Simulation summary

When BaCo2Sb2 in I4/mmm (in the unit cell of BaRh2Sb2) is calculated with HSE06, the calculated bandgap is 0.00 eV.
When MgGa2Te4 in P-42m is calculated with HSE06, the calculated bandgap is 1.46 eV.
We ran r2SCAN+rVV10 on hexagonal ZnTiO3 and found that its calculated bandgap is 3.47 eV. When it is measured, the band gap is 3.1 eV.
When ZrRhAs in F-43m is calculated with r2SCAN, the calculated bandgap is 1.48 eV.
When Cd3Sn in Pm-3m is calculated with r2SCAN, the calculated bandgap is 0.00 eV.
We ran HSE06 on Hg3Te2I2 in I2_13 and found that its calculated bandgap is 2.47 eV. When Hg3Te2I2 (monoclinic, C2/c) is measured, the band gap is 2.1 eV.
When Zn2SnSiAs4 in I-42m is calculated with r2SCAN, the calculated bandgap is 0.38 eV.
When Tl3PO4 in P6_3 is calculated with WC, the calculated bandgap is 2.50 eV.
When Mn2AlB2 MAB phase in Cmmm is calculated with optB88-vdW+SOC, the calculated bandgap is 0.00 eV. In experiments on it, the band gap is 0 eV (metallic, no gap).
We ran r2SCAN+D3(BJ) on 1T-SnSe2 (uniaxially strained by +4.5% along [11-20], zero transverse strain) and found that its calculated bandgap is 0.63 eV. When unstrained SnSe2 (CdI2 type (C6), P-3m1) is measured, the band gap is 1.0 eV (indirect).
When Li4SnSiS6 in Cm is calculated with GW (G₀W₀@r2SCAN), the calculated bandgap is 4.35 eV.
We ran HSE06 on LiLuSi2O6 in R-3 and found that its calculated bandgap is 6.48 eV.
When Mg2PN3 in Cmc21 (+1% biaxial strain in the (100) plane) is calculated with DD-r2SCANH, the calculated bandgap is 6.00 eV. Experiment gives unstrained Mg2PN3 (Cmc21) an optical gap of 5.0 eV (at an unstated temperature, by diffuse reflectance spectroscopy).
When CuAl2AsSe2 in I-4m2 is calculated with HSE06, the calculated bandgap is 1.83 eV.
When zinc-blende CdSe in F-43m is calculated with r2SCAN+D3(BJ)-ATM, the calculated bandgap is 1.07 eV. When it is measured, the band gap is 1.7 eV (zincblende, 300 K).
We ran HSE06 on Cs4SeTe in P4/mmm and found that its calculated bandgap is 2.57 eV.